Computed values

| crystal | space group | system | lab value | functional | computed electronic band gap [eV] |
|---|---|---|---|---|---|
| rhombohedral KNbO3 | R3m | -0.5% uniaxial strain along [11-20] | - | HSE06@PBE | 4.16 |
| Sn3GeSi2N8 | Pm | -1% biaxial strain in the (100) plane | - | HSE06@PBE | 2.31 |
| ordered W0.75Mo0.25Se2 | Pmm2, #25 | +2% equibiaxial strain in (010), other strain components zero | - | optB88-vdW | 0.80 |
| ZnSiN2 | R3m | - | - | PBE0@PBE | 2.90 |
| As2Br2Na3Sb | Fmm2, #42 | - | - | r²SCAN+D3(BJ) | 0.00 |
| GeS6SiW | P2, #3 | - | - | PBE | 0.36 |
| RbSnBr3 | Pm-3m | +0.5% biaxial strain in the (111) plane | - | PBE0 | 2.13 |
| LiPF6 | R-3 | - | - | GW (G0W0@PBEsol) | 12.72 |
| ordered InSb0.25P0.75 | P-43m, #215 | +0.8% (001) biaxial strain | - | PBEsol | 0.00 |
| zinc-blende AlSb | - | uniaxial strain ε = +1.5% along [001] | unstrained AlSb (F-43m): band gap 1.63 eV (300 K, bulk) | GW (G0W0@PBE) | 1.64 |
| ordered Sn0.125Si0.875C | Cm, #8 | - | - | GFN1-xTB (tight binding) | 2.22 |
| BaTiSi3O9 | P-6c2 | -1% biaxial strain in the (10-10) plane | - | r²SCANh | 4.70 |
| ordered Sn0.2Si0.8C | R3m, #160 | +1.5% (0001) biaxial strain | - | LAK | 1.68 |
| ordered In0.5Ga0.5N | P-4m2, #115 | - | In0.5Ga0.5N (alloy, wurtzite, P63mc): band gap 1.75 eV (film, 295 K, optical absorption) | GW (G0W0@PBE) | 0.90 |
| NiZn3 | Pm-3m | - | - | r²SCAN | 0.00 |
| MoSSe | P-6m2 | P-6m2 order with 30% unlike pairs | MoSSe (P3m1): optical gap 1.68 eV (film, 1 layer, photoluminescence) | HSE06@PBE | 1.07 |